DFT results

At the r2SCAN level, MgZn(SeCN)4 (P1) shows a formation energy from the elements of 0.01 eV per atom.
At the r2SCAN+rVV10 level, WTeO5 (P21) shows a formation energy from the elements of -1.78 eV per atom.
At the r2SCAN+rVV10 level, AgSn4As4P (R-3m) shows a formation energy from the elements of -0.01 eV per atom.
At the r2SCAN+rVV10 level, KBBF (R-3c) shows a formation energy from the elements of -3.07 eV per atom.
At the r2SCAN+rVV10 level, Cs2SeI4 (I4/mmm) shows a formation energy from the elements of -0.96 eV per atom.
At the PBEsol level, ThZnPN (R-3m) shows a formation energy from the elements of -1.21 eV per atom.
Experiment gives Zr2Ni (I4/mcm) a formation enthalpy of -93.61 kJ/mol (298 K, direct synthesis calorimetry). According to r2SCAN, C16 Zr2Ni (I4/mcm) has a formation energy from the elements of -0.30 eV per atom.
At the r2SCAN level, Cs2BiH (Cmcm) shows a formation energy from the elements of -0.40 eV per atom.
At the r2SCAN level, Li3Al (Pm-3m) shows a formation energy from the elements of -0.03 eV per atom.
According to r2SCAN+rVV10, K2MgH2F2 (I4/mmm) has a formation energy from the elements of -1.90 eV per atom.
At the r2SCAN+rVV10 level, AgPb2InS4 (C2/m) shows a formation energy from the elements of -0.58 eV per atom.
At the r2SCAN+rVV10 level, SrCaSi2P4 (I-4) shows a formation energy from the elements of -0.81 eV per atom.
At the r2SCAN+rVV10 level, Li4SbBr (I41/a) shows a formation energy from the elements of -0.98 eV per atom.
According to HSE06+D3, SrHfP2 (R-3m) has a formation energy from the elements of -1.42 eV per atom.
As measured, PtGa (P213) has a formation enthalpy of -114.6 kJ/mol, or -0.5939 eV/atom (298 K, direct synthesis calorimetry). According to r2SCAN, PtGa (P213) has a formation energy from the elements of -0.68 eV per atom.
According to r2SCAN, Nb2B (Cmcm) has a formation energy from the elements of -0.55 eV per atom.